Computed values

TaRb3Te4 (space group No. 217) by r²SCAN → volume per atom 44 Å³ per atom
KAgC2N2 (space group R-3m) by HSE06 → volume per atom 25 Å³ per atom; vs experimental value: KAgC2N2 (P-31c): volume = 23.02 Å³/atom (diffraction)
In2YbO4 (space group No. 12) by PET-OMat-S (machine-learned potential) → volume per atom 15 Å³ per atom
Ta3MoN2 (space group P3m1), -3% biaxial strain in the (0001) plane by PET-MAD-S 1.6 (machine-learned potential) → volume per atom 13 Å³ per atom
Cu11Co (space group No. 12), (010) plane strained biaxially by +4.5% by r²SCAN → volume per atom 12 Å³ per atom
Cu2Al5 (space group R-3m), -1.6% biaxial strain in the (0001) plane by r²SCAN → volume per atom 14 Å³ per atom
B2 BiU by r²SCAN → volume per atom 29 Å³ per atom; vs experimental value: BiU (Fm-3m): volume = 32.22 Å³/atom (diffraction)
GaCuU (space group No. 194) by SevenNet-0 (machine-learned potential) → volume per atom 18 Å³ per atom
Al2Ca2Te5 (space group No. 164), (0001) plane strained biaxially by -0.8% by PET-OMAD-S+D3(BJ) (machine-learned potential) → volume per atom 30 Å³ per atom
Ti2GeSiO8 (space group No. 82) by GGA-PBEsol → volume per atom 9 Å³ per atom
rock-salt SnS, under 3 GPa pressure by revTPSS → volume per atom 23 Å³ per atom; vs experimental value: SnS (Fm-3m) at ambient pressure: volume = 24.39 Å³/atom (diffraction)
MgB4 (space group Pnma), +3.6% biaxial strain in the (001) plane by PET-OMat-S (machine-learned potential) → volume per atom 9 Å³ per atom; vs experimental value: unstrained MgB4 (Pnma): volume = 9.04 Å³/atom (diffraction)
C10H12O8 (space group No. 2), under 3 GPa pressure by rVV10 → volume per atom 8 Å³ per atom; vs experimental value: C10H12O8 (P-1) at ambient pressure: volume = 9.75 Å³/atom (110 K, diffraction)
SmRbO2 (space group No. 166), +0.75% strain applied along the [0001] axis by GGA-PBEsol → volume per atom 18 Å³ per atom; vs experimental value: unstrained SmRbO2 (R-3m): volume = 18.23 Å³/atom (diffraction)
C7H3F2N (space group P21/m) by r²SCAN+D3(BJ) → volume per atom 11 Å³ per atom; vs experimental value: volume = 11.80 Å³/atom (172 K, diffraction)
BaB2O4 (space group R3c) by GGA-PBEsol → volume per atom 14 Å³ per atom; vs experimental value: volume = 13.85 Å³/atom (173 K, diffraction)